When Cu$_2$BiSbS$_4$ (P2$_1$/m) is calculated with SevenNet-0+D3(BJ) (machine-learned potential), the enthalpy of formation is -0.3 eV per atom.
When ScInGa$_2$O$_6$ (R3) is calculated with MACE-MPA-0 (machine-learned potential), the lowest zone-center optical phonon frequency (negative if imaginary) is 132.4 1/cm.
When In$_2$GaAlO$_6$ (R3) is calculated with SCAN, the theoretical lowest direct bandgap is 2.558 eV.
When SnGe$_2$Te$_3$ (P1) (P1 site ordering, fraction of unlike pairs = 56%) is calculated with DFT (PBE), the enthalpy of formation is -0.2 eV per atom.
We ran MACE-MPA-0 (machine-learned potential) on HfWC$_2$ (P4/mmm) and found that its V/N is 11 Å3/atom.
We ran PW91 on Zn$_6$SSe$_3$Te$_2$ (P3m1) (under 3 GPa) and found that its harmonic mean of the directional hole effective masses is 0.235 m₀.
When rock-salt calcium sulfide is calculated with DFT (PBEsol) (remark: without LO-TO splitting), the ω$_{max}$(Γ) is 230 1/cm. In experiments on it, the highest zone-centre phonon is 232 cm⁻¹ (infrared spectroscopy).
When HfO2 (Pca21) (-2% uniaxial strain along [100]) is calculated with PET-MAD-S 1.6 (machine-learned potential), the V/N is 11 Å3/atom. In experiments on unstrained HfO2 (P21/c), the volume is 11.53 Å³/atom (diffraction).
When Rb$_2$O$_6$IBr (R3m) (biaxial ε$_∥$ = +0.5%, (10-10) plane) is calculated with HSE06@PBE, the theoretical bandgap is 4.6 eV.
We ran PBE+D3(BJ) on AsSb3Se2Te4 (Pm) and found that its mean bond length between the As site and its 6 nearest neighbours is 2.842 Å.
When YScO$_3$ (yttrium scandate) (R3c) is calculated with HSE06 hybrid DFT, the theoretical lowest direct bandgap is 6.316 eV.
When Sr$_6$SnGeO$_2$ (Pmma) (Pmma site ordering, fraction of unlike pairs = 33%) is calculated with HSE06 hybrid DFT (remark: doubtful: it includes the strain energy of another functional's geometry), the E − E(Imm2 ordering) is 1.406 meV per atom.
When In$_4$P$_3$As (R-3m) is calculated with SevenNet-0 (machine-learned potential), the V/N is 22 Å3/atom.
We ran DFT (PBE) on TiSnNbSe$_6$ (Cm) and found that its density of electronic states g(E) within roughly 0.2 eV on either side of the Fermi level is 0.340 states/eV per atom.
We ran PBE+U on Cs2RbFeO3 (P213) and found that its cell length a is 9.178 Å.
We ran LAK on CaMg2PBi (P3m1) (+3.6% biaxial strain in the (11-20) plane, other dimensions held) and found that its electron band mass is 0.14 m₀.